alpha-Si3N4 in #159, [0001], [11-20] shear strain component = +6.75%
functional: DFT (PBEsol)
remark: without LO-TO splitting
highest zone-center phonon: 1017 cm-1
expt.: unstrained Si3N4 (P31c): highest zone-centre phonon = 1034 cm⁻¹ (powder, Raman spectroscopy at room temperature)

Mg4CdZnO6 in #164, ε_[0001] = -2.4%, uniaxial
functional: r2SCAN meta-GGA
mean transverse strain: 0.565 %

3R-MoSe2 in #160, ε_[11-20] = -2%, uniaxial
functional: rVV10
volume: 21 Å³/atom

TaTiMo2Si4 in #6
functional: r2SCAN meta-GGA
electron-phonon coupling constant λ: 0.432
electrons' mean free path at 300 K: 3.910 nm

SiSn in Imm2, at 4 GPa
functional: MGGAC
theoretical band gap: 0.6 eV

Zr3V3C2N4 in #156
functional: r2SCAN meta-GGA
formation energy: -1.2 eV/atom

AgAuPbO2 in #15
functional: BEEF-vdW
hole mass (harmonic mean over directions): 0.689 m_e

TlSbBr6 in #12
functional: DFT (PBEsol)
shear modulus (Hill average): 3.28 GPa
Young's modulus (Hill average): 8.43 GPa
Poisson's ratio (Hill average): 0.284
longitudinal speed of sound in a polycrystal: 1.546 km/s
transverse speed of sound in a polycrystal: 0.850 km/s